| Formula | Symmetry | Case | experiment | Functional | Remark | Result |
|---|---|---|---|---|---|---|
| SrMgSSe | R3m | - | - | HSE06 | - | calculated E$_{gap}$ 3.40 eV |
| PtPd$_2$NiGe$_4$ | Pm | +3% [001] uniaxial strain | - | r²SCAN | - | largest Ge–ligand distance in the first coordination shell 2.866 angstrom; average strain perpendicular to the loading direction -0.978 % |
| Ti$_5$Co$_4$Al | P4/mmm | biaxially strained by -3% in the (110) plane | - | PBEsol+DMFT | - | largest local d moment surviving at long times in the paramagnet 0.410 μ_B; maximum short-time (τ = 0) d-shell moment 1.659 μ_B; m*/m$_{band}$ 1.473 |
| Ca$_3$HfMn$_2$O$_9$ | P-3m1 | - | - | PBEsol+DMFT | - | largest local d moment surviving at long times in the paramagnet 2.901 μ_B; maximum short-time (τ = 0) d-shell moment 3.110 μ_B |
| SnGe3Se3Te | Pm | +1.2% biaxial strain in the (001) plane | - | PBE0@PBE | - | calculated E$_{gap}$ 1.72 eV |
| D019 V$_3$Sn | - | - | - | LDA | - | N(E) within ~0.2 eV of E$_F$ 1.409 states/eV per atom |
| InAl$_4$As$_4$Sb | I-4m2 | - | - | PET-OMat-S (machine-learned potential) | without LO-TO splitting | highest Γ-point phonon frequency 359 cm-1 |
| Mg4Rh2PtAu | R-3m | -1% biaxial strain in the (0001) plane | - | r²SCAN | - | strain component in the direction normal to (0001) 0.591 % |
| PbSn$_2$S$_3$ | P-3m1 | - | - | LDA | - | average volume per atom 23.6 Å3/atom |
| C$_{28}$H$_{12}$F$_4$N$_4$O$_2$S$_2$ | P-1 | pressure: 1 GPa | - | HSE06+D3 | - | calculated min. direct gap 0.794 eV |
| Pt$_7$Pd$_2$ | P-31m | - | - | r²SCAN | - | calculated E$_{gap}$ 0.00 eV |
| C$_{10}$O$_{10}$Mn$_2$ | C2/c | - | - | HSE06 | - | calculated E$_{gap}$ 3.83 eV |
| Hf2CBi | P63/mmc | - | - | optPBE-vdW | without LO-TO splitting | highest Γ-point phonon frequency 552 cm-1 |
| C12H12S4 | P21/c | at 3 GPa | - | TASK | - | hole effective mass (harmonic mean over directions) 0.673 m₀ |
| Cd$_2$Hg$_2$ZnSe$_5$ | I-4m2 | +2% [001] uniaxial strain | - | HSE06 | - | unit cell dimension a 4.245 angstrom; c lattice constant 31.15 angstrom; mass density 6.426 g cm⁻³; mean nearest-neighbor separation 2.617 angstrom; minimum first-shell distance around Zn 2.510 angstrom; largest Zn–ligand distance in the first coordination shell 2.510 angstrom |
| Cs2Rb2KCuSb2 | R-3m | -1% biaxial strain in the (10-10) plane | - | HSE06 | - | calculated E$_{gap}$ 1.37 eV |
| Ca3Au2Zn2Sb4 | P-3m1 | +2.4% biaxial strain in the (0001) plane, other dimensions held | - | optB88-vdW | - | N(E) within ~0.4 eV of E$_F$ 0.093 states/eV per atom |
| Ga$_5$Al$_3$Sb$_5$As$_3$ | Pm | - | - | PET-OMat-S (machine-learned potential) | - | lowest optical phonon frequency at Γ (imaginary shown as negative) 34.62 cm-1 |
| SnSe | Pm-3m | - | SnSe (Pnma): formation enthalpy -21.5 kcal/mol, or -0.466 eV/atom (298 K) | r²SCAN | - | E$_{form}$ -0.11 eV atom⁻¹ |
| Pt$_5$PdTe$_{12}$ | C2/m | - | - | rev-vdW-DF2 | - | E$_{form}$ -0.34 eV atom⁻¹ |
| Mn$_2$IrO$_4$ | Imma | ordered Imma structure with 62% unlike-atom pairs | - | BLYP | not the ground state; doubtful: it includes the strain energy of another functional's geometry | E$_{form}$ -1.11 eV atom⁻¹ |
| trilayer nickelate La$_4$Ni$_3$O$_8$ | - | pressure: 4 GPa | - | r²SCAN | - | volume strain ε$_V$ -2.504 % |
| SrAsH | R3m | biaxially strained by +1.5% in the (0001) plane | - | r²SCAN | - | conduction-band effective mass 0.38 m₀ |
| BaCa$_2$Cu$_2$Al$_2$ | R-3m | - | - | MACE-MPA-0 (machine-learned potential) | doubtful: it relaxed to a cell whose proportions differ from the given one's by over 8% | G$_{Hill}$ 13.08 GPa; Hill-averaged Young's modulus 34.02 GPa; c$_{11}$ 59.24 GPa; c$_{12}$ 26.33 GPa; c$_{13}$ 26.12 GPa; c$_{33}$ 23.80 GPa |
| SbP | C2/m | pressure: 0.5 GPa | - | HSE06 | - | N(E) within ~0.2 eV of E$_F$ 0.168 states/eV per atom; average electron speed at the Fermi level 14.16 10⁵ m/s |
| Cu2SiSe3 | Cm | Cm order with 50% unlike pairs | - | PET-OMAD-S (machine-learned potential) | - | G$_{Hill}$ 18.59 GPa; Hill-averaged Young's modulus 51.12 GPa; largest normal-mode wavenumber at the simulation cell's Brillouin-zone center 417.1 cm-1; configurational energy (Imm2 ordering taken as zero) 87.11 meV atom⁻¹; Poisson's ratio (Voigt–Reuss–Hill average) 0.375; polycrystalline longitudinal sound velocity 4.192 km/s |
| SrPtNi$_4$ | P-6m2 | - | - | OFR2 | - | net magnetic moment μ 0.36 μB per atom |
| VCl$_3$ | R-3 | - | VCl3 (R-3): band gap 2.08 eV (film, 1 layer, 4.3 K, scanning tunnelling spectroscopy) | HSE06 | - | calculated E$_{gap}$ 2.58 eV |
| MgLu$_3$Rh$_3$Cu$_2$ | Amm2 | - | - | WC | - | calculated E$_{gap}$ 0.00 eV |
| Lu$_2$BiO$_2$ | I4/mmm | - | - | WC | doubtful: it includes the strain energy of another functional's geometry | E$_{form}$ -2.68 eV atom⁻¹ |
| Ga4Al2As3Bi3 | P3m1 | - | - | SG4 | - | compression modulus 53 GPa |
| VNi | P4/mmm | - | - | PET-OMat-S (machine-learned potential) | - | c$_{44}$ 124.1 GPa; largest normal-mode wavenumber at the simulation cell's Brillouin-zone center 301.1 cm-1; Poisson's ratio (Voigt–Reuss–Hill average) 0.304; polycrystalline longitudinal sound velocity 6.347 km/s; speed of sound (shear waves, polycrystal) 3.365 km/s; Debye temperature from elastic constants 491.0 K |